cubic lead titanium oxide was studied in DFT-LDA (remark: without LO-TO splitting), where its ω_max(Γ) equals 509 cm^-1. As measured, PbTiO3 (tetragonal perovskite, P4mm) has a highest zone-centre phonon of 626.8 cm⁻¹ (ceramic, 300 K, unpolarised Raman).